Calculated properties

1. ordered AlAs0.875Sb0.125 (Pm): PBEsol (remark: doubtful) electron band mass 0.15 m0
2. InS, 2D sheet: RPBE ionization energy 5.60 eV
3. GaAlO3 (R-3), ε_[11-20] = -3%, uniaxial: PBE lattice constant a 4.932 Å, unit-cell edge length c 13.47 Å, crystal density 5.194 g/cm^3, mean nearest-neighbour (NN) spacing 1.879 Å, smallest first-neighbour distance of aluminum 1.857 Å, longest Al bond length in the first coordination shell 1.992 Å
4. HfTeSe, 2D sheet: PBEsol mean 2D Young's modulus 59.50 N/m
5. HfZrN2 (P-6m2), -3% biaxial strain in the (0001) plane, other dimensions held: PBEsol density of states N(E) averaged over approximately EF ± 0.2 eV 0.264 states/eV per atom, total energy per atom referenced to zero strain 47.64 meV per atom, average in-plane normal stress (+ tensile, − compressive) -23.17 GPa
6. CoNi2Si6 (I4/mmm), at 4.5 gigapascals: PBEsol mean atomic volume 12.4 A^3/atom
7. C-type Lu2Si2O7: SevenNet-l3i5 (machine-learned potential) mean atomic volume 12.7 A^3/atom; vs experimental value: volume = 12.51 Å³/atom (293 K, diffraction)
8. Pb2ZrTiO6 (P4/mmm), at 4.5 gigapascals: PBEsol mean atomic volume 12.9 A^3/atom
9. Sn4C3Ge (P3m1), +0.75% isotropic strain within the (11-20) plane: LDA calculated energy gap 0.00 eV
10. Hf3Zr4Sn (Pmm2), uniaxial [001] strain of +4.5%, laterally clamped: RPBE calculated energy gap 0.00 eV
11. hcp Ta (P63/mmc): LDA density of states N(E) averaged over approximately EF ± 0.2 eV 1.239 states/eV per atom
12. LiZnF3 (Cmcm), at 8 GPa: PBE0@PBE calculated energy gap 7.93 eV